First-principles data

- CaV$_{2}$O$_{5}$ (Pmmn): Boltzmann equation in the hybrid HSE06 (remark: without scattering by spins) κ$_{L}$,max/κ$_{L}$,min at 300 K (HSE06, BTE) 1.94, lowest principal lattice thermal conductivity (LTC) at 300 K from an HSE06 phonon BTE calculation 3.59 W/(m K), average κ$_{L}$ at 300 K (HSE06, BTE) 5.48 W/(m K), average lattice thermal conductivity at 300 K for a grain size of 50 nm (HSE06) 4 W/(m K)
- Bi$_{2}$ScS$_{4}$Br (C2/m): Boltzmann equation in r2SCAN+rVV10 proportion of κ$_{lat}$ due to interband phonon tunnelling at 300 K (r2SCAN with vdW interactions) 8.40 %, κ$_{L}$,max/κ$_{L}$,min at 300 K (r2SCAN, BTE) 4.17, lattice thermal conductivity along the least conductive direction at 300 K (BTE, r2SCAN) 0.77 W/(m K), mode-averaged phonon linewidth normalized by frequency at 300 K in r2SCAN with van der Waals corrections 2.5 %, directionally averaged lattice thermal conductivity κ$_{L}$ at 300 K from the r2SCAN phonon BTE 1.87 W/(m K)
- Zr$_{3}$In (P4/mmm), (103)-oriented surface: r2SCAN+rVV10 surface energy γ 1.9 J m⁻²
- RhSbSe (P2$_{1}$3): DFT-HSE06 minimum vertical separation between the two lowest conduction bands near the CBM (HSE06, up to 5 eV) 0.00 eV, limited conduction-band DOS effective mass from HSE06 3.117 mₑ
- Hf2NbSi2 (P4/mbm), (111) surface: DFT-r2SCAN workfunction 4.2 eV
- K$_{2}$ZnTe$_{2}$ (Ibam): G0W0 with spin-orbit coupling calculated bandgap 3.4 eV; vs experiment: band gap = 3.0 eV (powder, optical)
- ZnAlAsSe (R3m): DFT-r2SCAN phonon thermal conductivity κ$_{ph}$ in the direction where it is highest, from the Boltzmann equation with r2SCAN at 300 K 19.31 W/(m K), increase in κ$_{L}$ from natural abundance to isotopically pure at 300 K in r2SCAN 4.5 %
- ordered ScSe$_{0.75}$S$_{0.25}$ (R$\bar{3}$m): DFT-r2SCAN difference in reflectivity between polarization directions at a wavelength of 633 nm 4 points, imaginary part of the interband dielectric function averaged over 800–2500 nm 18.6, ⟨σ$_{abs}$⟩/V over the 700–1350 nm band for a small sphere in H₂O 8.1 μm² per μm³, ⟨σ$_{abs}$⟩/V over the 400–700 nm band for a small sphere in H₂O 39.0 μm² per μm³